Calculated properties

Sc2YN3 [P-3m1]
functional: PET-OMat-S (machine-learned potential)
remark: without LO-TO splitting
highest optical phonon frequency at Γ: 606 cm-1

ZnMnCa [P4/nmm]
functional: PET-OMat-S (machine-learned potential)
remark: without LO-TO splitting
highest optical phonon frequency at Γ: 193 cm-1

AlInP<sub>2</sub> [P-4m2], -0.8% isotropic strain within the (001) plane
functional: PW91
remark: without LO-TO splitting
highest optical phonon frequency at Γ: 412 cm-1

Zn<sub>2</sub>Hg<sub>2</sub>S<sub>3</sub>Se [P3m1]
functional: DFT (LDA)
remark: without LO-TO splitting
highest optical phonon frequency at Γ: 336 cm-1

strontium sulfide [Fm-3m], at the lattice parameters of SrSe
functional: DFT (r2SCAN)
remark: without LO-TO splitting
highest optical phonon frequency at Γ: 140 cm-1
expt.: unstrained SrS (Fm-3m): zone-centre TO phonon 185 cm⁻¹

Ga<sub>6</sub>NP<sub>5</sub> [C222]
functional: GFN1-xTB (tight binding)
remark: without LO-TO splitting
highest optical phonon frequency at Γ: 360 cm-1

dhcp Al [P63/mmc], +2% biaxial strain in the (0001) plane
functional: DFT-PBEsol
remark: without LO-TO splitting
highest optical phonon frequency at Γ: 335 cm-1

In<sub>2</sub>TlP<sub>3</sub> [P3m1], [1-100] axis strained uniaxially by +3%
functional: SevenNet-l3i5 (machine-learned potential)
remark: without LO-TO splitting
highest optical phonon frequency at Γ: 322 cm-1

magnesium telluride [Fm-3m]
functional: DFT-PBE
remark: without LO-TO splitting
highest optical phonon frequency at Γ: 141 cm-1
expt.: MgTe (phase not stated): zone-centre TO phonon 235 cm⁻¹ (300 K, Raman spectroscopy)

ZnCdS<sub>2</sub> [P-4m2]
functional: DFT-PBE
remark: without LO-TO splitting
highest optical phonon frequency at Γ: 293 cm-1

rutile zinc fluoride
functional: DFT (LDA)
remark: without LO-TO splitting
highest optical phonon frequency at Γ: 546 cm-1
expt.: highest zone-centre phonon 522 cm⁻¹ (rutile, B2g Raman)

GeSi<sub>5</sub>N<sub>8</sub> [R-3m]
functional: DFT-PBEsol
remark: without LO-TO splitting
highest optical phonon frequency at Γ: 928 cm-1

AlInSb<sub>2</sub> [Pmn2<sub>1</sub>], -1.5% isotropic strain within the (100) plane
functional: DFT-PBEsol
remark: without LO-TO splitting
highest optical phonon frequency at Γ: 316 cm-1

Ga3AlAs4 [Cm], +1% biaxial strain in the (001) plane
functional: MACE-MPA-0 (machine-learned potential)
remark: without LO-TO splitting
highest optical phonon frequency at Γ: 326 cm-1

CoRuSi<sub>2</sub> [P4/mmm]
functional: DFT-PBEsol
remark: without LO-TO splitting
highest optical phonon frequency at Γ: 469 cm-1

SnTiCa<sub>2</sub>O<sub>6</sub> [I4/m]
functional: rigid-ion Morse (force field)
remark: without LO-TO splitting
highest optical phonon frequency at Γ: 889 cm-1

Cd<sub>4</sub>SeTe<sub>3</sub> [P3m1]
functional: bond-order (force field)
remark: without LO-TO splitting
highest optical phonon frequency at Γ: 209 cm-1

zinc metastannate [R32]
functional: MACE-MPA-0 (machine-learned potential)
remark: without LO-TO splitting
highest optical phonon frequency at Γ: 630 cm-1

AlGaSb<sub>2</sub> [P-4m2]
functional: DFT (LDA)
remark: without LO-TO splitting
highest optical phonon frequency at Γ: 334 cm-1

cubic barium zirconate
functional: DFT-PBEsol
remark: without LO-TO splitting
highest optical phonon frequency at Γ: 500 cm-1
expt.: highest zone-centre phonon 520 cm⁻¹ (cubic perovskite, ceramic, IR spectroscopy)

Mg<sub>2</sub>AsI [R3m]
functional: PET-MAD-S 1.6 (machine-learned potential)
remark: without LO-TO splitting
highest optical phonon frequency at Γ: 358 cm-1

YScN<sub>2</sub> [R-3m]
functional: PET-OMat-S (machine-learned potential)
remark: without LO-TO splitting
highest optical phonon frequency at Γ: 587 cm-1

NbP [I41md]
functional: WC
remark: without LO-TO splitting
highest optical phonon frequency at Γ: 392 cm-1
expt.: highest zone-centre phonon 389.2 cm⁻¹ (non-centrosymmetric body-centred tetragonal (NbAs type), single crystal, 300 K, polarized micro-Raman)

Al<sub>8</sub>PAs<sub>7</sub> [Pm]
functional: GFN1-xTB (tight binding)
remark: without LO-TO splitting
highest optical phonon frequency at Γ: 409 cm-1

ScAl3O6 [R-3]
functional: DFT (r2SCAN)
remark: without LO-TO splitting
highest optical phonon frequency at Γ: 732 cm-1

AlCuRu [F-43m], +3% isotropic strain within the (111) plane
functional: PET-MAD-S 1.6 (machine-learned potential)
remark: without LO-TO splitting
highest optical phonon frequency at Γ: 278 cm-1

zinc-blende indium antimonide, [111] axis strained uniaxially by +1%
functional: PBE+D3
remark: without LO-TO splitting
highest optical phonon frequency at Γ: 169 cm-1
expt.: unstrained InSb (zinc blende, F-43m): highest zone-centre phonon 180 cm⁻¹ (Raman spectroscopy)

NbSiAs [P4/nmm]
functional: PET-OMAD-S (machine-learned potential)
remark: without LO-TO splitting
highest optical phonon frequency at Γ: 409 cm-1

PbSrAsBr [Pmm2]
functional: PET-OMat-S+D3(BJ) (machine-learned potential)
remark: without LO-TO splitting
highest optical phonon frequency at Γ: 177 cm-1

BAlSb<sub>2</sub> [R3m]
functional: DFT-PBEsol
remark: without LO-TO splitting
highest optical phonon frequency at Γ: 549 cm-1

Al2PSb [R3m]
functional: DFT (r2SCAN)
remark: without LO-TO splitting
highest optical phonon frequency at Γ: 418 cm-1

ThHg2 [P63/mmc], -3.6% biaxial strain in the (10-10) plane, other dimensions held
functional: MACE-MPA-0 (machine-learned potential)
remark: without LO-TO splitting
highest optical phonon frequency at Γ: 149 cm-1